{"formula": "BBe₃Ir₂Ni₂", "sg": "Cmmm, #65", "xc": "PBE", "volume [Å³/atom]": 9.8}
{"formula": "Co2SnSe3S", "sg": "Cm", "xc": "r²SCAN", "volume [Å³/atom]": 24.0}
{"formula": "MnO", "sg": "P-6m2", "xc": "r2SCAN+U", "volume [Å³/atom]": 11.0, "lab value": "MnO (Fm-3m): volume 10.98 Å³/atom (diffraction)"}
{"formula": "NiSiU", "sg": "Pnma, #62", "xc": "r²SCAN", "volume [Å³/atom]": 16.9}
{"formula": "RbCuHfTe3", "sg": "Cmcm", "case": "no spin", "xc": "PBE", "volume [Å³/atom]": 31.6}
{"formula": "B₂FLuO₄", "sg": "Amm2, #38", "xc": "r²SCAN", "volume [Å³/atom]": 12.3}
{"formula": "CaF₆Si", "sg": "R3̄, #148", "xc": "r²SCAN", "volume [Å³/atom]": 13.5}
{"formula": "CoSSb", "sg": "P2₁3, #198", "xc": "PBE", "volume [Å³/atom]": 16.7, "lab value": "CoSSb (Pmn21): volume 17.15 Å³/atom (diffraction)"}
{"formula": "AuBr", "sg": "P42/ncm", "xc": "r2SCAN+D4", "volume [Å³/atom]": 27.9, "lab value": "volume 28.02 Å³/atom (diffraction)"}
{"formula": "F₅FeMn₂O", "sg": "Cm, #8", "xc": "r2SCAN+rVV10", "volume [Å³/atom]": 11.6}
{"formula": "CaNiO₃", "sg": "Pnma, #62", "xc": "r²SCAN", "volume [Å³/atom]": 10.1}
{"formula": "Mn₂SbSn", "sg": "P6₃/mmc, #194", "xc": "r²SCAN", "volume [Å³/atom]": 21.5}
{"formula": "H₂NiO₄Sn", "sg": "Fdd2, #43", "xc": "r2SCAN+U", "volume [Å³/atom]": 8.8}
{"formula": "GeLaNO₂", "sg": "P2₁2₁2₁, #19", "xc": "PBE", "volume [Å³/atom]": 15.2}
{"formula": "Fe₂Na₂OS₂", "sg": "I4/mmm, #139", "xc": "r2SCAN+rVV10", "volume [Å³/atom]": 15.9}
{"formula": "Cr₂Os₂V", "sg": "I4/mmm, #139", "xc": "PBE", "volume [Å³/atom]": 13.1}